ReRu (space group R-3m), (10-10) surface, 3.9 Å film
functional: vdW-DF-C09
calculated band gap: 0.00 eV

(010) orthorhombic disodium telluride surface (space group Pnma, No. 62), 9.6 Å slab
functional: r2SCAN meta-GGA
calculated band gap: 2.20 eV

Sc4InN5 (space group Immm), (010) surface, 4.5 Å film
functional: DFT-LDA
calculated band gap: 0.95 eV

(11-20) rhombohedral CdPbSSe surface (space group R3m, No. 160), 8.2 Å slab
functional: vdW-DF-C09
calculated band gap: 1.30 eV

monoclinic ZrPtP2F2 (space group Pm, No. 6)
functional: r2SCAN meta-GGA
remark: doubtful: so small a gap may close between the k-points
calculated band gap: 0.03 eV

Cu2O (space group Pn-3m)
functional: HSE06 hybrid DFT
calculated band gap: 2.13 eV
lab value: band gap 2.17 eV (300 K, direct)

germanium(IV) oxide, (001) film, ~11 Å thick, outermost O replaced by Se
functional: PBE0@PBE
calculated band gap: 3.12 eV

Al5P3As2 (space group R3m), (11-20) surface, 7.9 Å film
functional: GGA-PBE
calculated band gap: 1.25 eV

(100) tetragonal ScIn3Te4 surface (space group I-42m, No. 121), 12.4 Å slab
functional: GGA-PBE
calculated band gap: 0.40 eV

zinc-blende SiGe (space group F-43m)
functional: GGA-PBE
calculated band gap: 0.56 eV
lab value: Si0.5Ge0.5 (alloy, amorphous): optical gap 1.45 eV (film, hydrogenated a-Si,Ge:H, about 50 at.% Ge, glow discharge, Tauc plot)

BiSb3TeSe5, sheet
functional: HSE06 hybrid DFT
calculated band gap: 1.00 eV

trigonal Cd2In2O5 (space group P-3m1, No. 164), sheet, 2-layer-thick film
functional: HSE06@PBE
calculated band gap: 1.79 eV

tetragonal Cs2CdCl2F2 (space group I4/mmm, No. 139)
functional: PBE0@PBE
calculated band gap: 5.49 eV

(11-20) CuPt-ordered In0.5Ga0.5Sb surface (space group R3m, No. 160), 4.5 Å slab
functional: DFT-LDA
calculated band gap: 0.99 eV
lab value: bulk In0.5Ga0.5Sb (alloy, F-43m): band gap 0.34 eV

ordered W0.5Mo0.5S1.5Se0.5, sheet
functional: HSE06 hybrid DFT
calculated band gap: 2.15 eV

(010) monoclinic Na3In2CoO6 surface (space group C2/m, No. 12), 9.4 Å slab
functional: GGA-PBEsol
calculated band gap: 0.44 eV

palladium ditelluride, (10-10) film, ~11 Å thick, outermost Te replaced by Se
functional: GGA-PBE
calculated band gap: 0.00 eV

(100) orthorhombic InGa2N3 surface (space group Cmc21, No. 36), 9.9 Å slab
functional: HSE06@PBE
calculated band gap: 2.32 eV

tetragonal ordered Sc0.5In0.5N (space group P4/mmm, No. 123)
functional: HSE06 hybrid DFT
calculated band gap: 1.40 eV

(11-20) rhombohedral ordered AlP0.5Sb0.5 surface (space group R3m, No. 160), 16.6 Å slab
functional: PBE0@PBE
calculated band gap: 1.72 eV

monoclinic SnPbGe6Te8 (space group Cm, No. 8)
functional: GLLB-SC
calculated band gap: 0.90 eV

(11-20) rhombohedral ordered AgCl0.5Br0.5 surface (space group R-3m, No. 166), 7.9 Å slab
functional: GGA-PBE
calculated band gap: 1.05 eV

(10-10) NiAs-type chromium monoantimonide surface (space group P63/mmc, No. 194), 6.8 Å slab
functional: DFT-LDA
calculated band gap: 0.00 eV
lab value: bulk CrSb (P63/mmc): band gap 0 eV (metallic, no gap)

trigonal Ge2SbAlS5 (space group P3m1, No. 156)
functional: r2SCAN+rVV10
calculated band gap: 0.44 eV